First-principles data

At the LDA level, a sheet of GeSb2SeTe3 shows a theoretical largest energy gap near the Fermi level of 0.287 eV and a theoretical gap between the highest occupied and lowest unoccupied levels of 0.287 eV.

As measured, CdTe (P63mc) has a band gap of 1.47 eV (film, UV-Vis absorption). At the HSE06@PBE level, wurtzite CdTe in P6$_{3}$mc shows a theoretical largest energy gap near the Fermi level of 1.355 eV and a theoretical gap between the highest occupied and lowest unoccupied levels of 1.355 eV.

According to PBEsol0, $\mathrm{Nb_{Zr}}$ (site 1 of 2) in ordered Hf$_{0.25}$Zr$_{0.75}$O$_{2}$ in P$\bar{4}$m2 (1/12 substitution) has a theoretical largest energy gap near the Fermi level of 3.275 eV, a theoretical gap between the highest occupied and lowest unoccupied levels of 2.417 eV, a cell spin magnetic moment of 1 Bohr magnetons and a largest local magnetic moment (spin contribution) of 0.474 Bohr magnetons.

Measurements on undoped W0.5Mo0.5S2 (alloy, P63/mmc) find a band gap of 1.4 eV (photoluminescence at ambient conditions). At the B3LYP level, $\mathrm{S_{i}}^{×}$ in ordered W$_{0.5}$Mo$_{0.5}$S$_{2}$ in P$\bar{6}$m2 (24-atom supercell) shows a theoretical largest energy gap near the Fermi level of 1.519 eV and a theoretical gap between the highest occupied and lowest unoccupied levels of 1.519 eV.

According to HSE06@PBE, $\mathrm{W_{Mo}}$ in MoF$_{3}$ in R$\bar{3}$c (1/8 substitution) has a theoretical largest energy gap near the Fermi level of 2.880 eV, a theoretical gap between the highest occupied and lowest unoccupied levels of 2.880 eV, a cell spin magnetic moment of 0.000 Bohr magnetons and a largest local magnetic moment (spin contribution) of 2.347 Bohr magnetons.

At the PBEsol level, $\mathrm{Sb_{Ti}}$ in HfZr$_{2}$TiO$_{8}$ in I$\bar{4}$ (1/4 substitution) shows a theoretical largest energy gap near the Fermi level of 2.232 eV and a theoretical gap between the highest occupied and lowest unoccupied levels of 0.052 eV.

According to r2SCAN, $\mathrm{Zn_{Al}}$ (site 2 of 2) in Sc$_{4}$Al$_{3}$N$_{7}$ in R$\bar{3}$m (x_Zn = 11.1%) (remark: doubtful: the moment doesn't fit the electron count, so bands are partly filled on this k-mesh) has a theoretical largest energy gap near the Fermi level of 0.891 eV and a theoretical gap between the highest occupied and lowest unoccupied levels of 0.000 eV.

According to PBEsol+U, $\mathrm{Cl_{S}}$ in MnS in R$\bar{3}$m (1/14 substitution) has a theoretical largest energy gap near the Fermi level of 2.031 eV and a theoretical gap between the highest occupied and lowest unoccupied levels of 0.000 eV.

In the lab, Mg0.5Zn0.5O (alloy, P63mc) shows a band gap of 4.5 eV (film). According to PBEsol, $\mathrm{Mg_{i}}^{×}$ in ordered Mg$_{0.5}$Zn$_{0.5}$O in P3m1 (36-atom supercell) has a theoretical largest energy gap near the Fermi level of 1.258 eV and a theoretical gap between the highest occupied and lowest unoccupied levels of 1.258 eV.

According to vdW-DF2, $\mathrm{Va_{S}}^{×}$ (site 1 of 3) in ordered Hf$_{0.75}$Ti$_{0.25}$S$_{2}$ in P2/m (24-atom supercell) has a theoretical largest energy gap near the Fermi level of 1.108 eV and a theoretical gap between the highest occupied and lowest unoccupied levels of 0.000 eV.

At the HSE06 level, Cl substituting for O (site 2 of 4) in SiGe3O8 in C2 (12.5% Cl) (remark: doubtful) shows a theoretical largest energy gap near the Fermi level of 1.859 eV.

At the HSE06 level, $\mathrm{Va_{O}}^{×}$ (site 2 of 4) in ordered Sn$_{0.5}$Si$_{0.5}$O$_{2}$ in P2$_{1}$ (24-atom supercell) shows a theoretical largest energy gap near the Fermi level of 4.214 eV and a theoretical gap between the highest occupied and lowest unoccupied levels of 4.214 eV.

Experimentally, W0.75Mo0.25S2 (alloy, P63/mmc) has an optical gap of 1.9 eV (1 layer, reflectance contrast at room temperature). According to HSE06, $\mathrm{Va_{S}}^{×}$ (site 1 of 4) in ordered W$_{0.75}$Mo$_{0.25}$S$_{2}$ in Pmm2 (24-atom supercell) has a theoretical largest energy gap near the Fermi level of 0.968 eV and a theoretical gap between the highest occupied and lowest unoccupied levels of 0.968 eV.

According to SCAN, AlNbO$_{4}$ in Cmmm (biaxially strained by +2% in the (001) plane (tetragonal {001})) has a theoretical largest energy gap near the Fermi level of 1.745 eV and a theoretical gap between the highest occupied and lowest unoccupied levels of 1.745 eV.

According to HSE03, $\mathrm{Va_{Se}}^{×}$ in a sheet of WSe$_{2}$ (36-atom supercell) has a theoretical largest energy gap near the Fermi level of 1.596 eV and a theoretical gap between the highest occupied and lowest unoccupied levels of 1.596 eV.

At the PBEsol level, $\mathrm{In_{Sn}}$ in a sheet of SnSb$_{2}$Te$_{4}$ (1/4 substitution) shows a theoretical largest energy gap near the Fermi level of 0.267 eV and a theoretical gap between the highest occupied and lowest unoccupied levels of 0.000 eV.

In experiments on undoped InGaS3 (P61), the band gap is 2.73 eV (imaging spectroscopic ellipsometry). At the PBE level, $\mathrm{Ti_{Ga}}$ in InGaS$_{3}$ in Cm (x_Ti = 16.7%) shows a theoretical largest energy gap near the Fermi level of 0.898 eV and a theoretical gap between the highest occupied and lowest unoccupied levels of 0.036 eV.

According to PBEsol, $\mathrm{Sb_{S}}$ (site 1 of 4) in CdZn$_{2}$S$_{2}$Te in P3m1 (1/12 substitution) has a theoretical largest energy gap near the Fermi level of 0.269 eV and a theoretical gap between the highest occupied and lowest unoccupied levels of 0.000 eV.

According to r2SCAN+D3(BJ), $\mathrm{Si_{N}}$ (next to 4 In, 1 Sc and 1 Y) in YScInN$_{3}$ in I4mm (1/15 substitution) has a theoretical largest energy gap near the Fermi level of 0.281 eV and a theoretical gap between the highest occupied and lowest unoccupied levels of 0.281 eV.

At the PBEsol0 level, YScAl4N6 in Cm shows a theoretical largest energy gap near the Fermi level of 4.528 eV and a theoretical gap between the highest occupied and lowest unoccupied levels of 4.528 eV.

According to HSE06@PBE, Zn$_{2}$GeSiN$_{4}$ in Pc has a theoretical largest energy gap near the Fermi level of 4.114 eV and a theoretical gap between the highest occupied and lowest unoccupied levels of 4.114 eV.

According to r2SCAN, $\mathrm{Va_{O}}^{×}$ (next to 1 Ti) in Pb$_{2}$HfTiO$_{6}$ in I4mm (30-atom supercell) has a theoretical largest energy gap near the Fermi level of 1.559 eV and a theoretical gap between the highest occupied and lowest unoccupied levels of 0.095 eV.

At the r2SCAN level, a neutral Sn-on-Ge antisite (next to 2 Si and 2 Sn) in SnSi2Ge3 in I-4m2 (30-atom cell) shows a theoretical largest energy gap near the Fermi level of 0.379 eV and a theoretical gap between the highest occupied and lowest unoccupied levels of 0.379 eV.

At the PBE level, Cu$_{2}$BiSbS$_{4}$ in Pmn2$_{1}$ shows a theoretical largest energy gap near the Fermi level of 0.589 eV and a theoretical gap between the highest occupied and lowest unoccupied levels of 0.589 eV.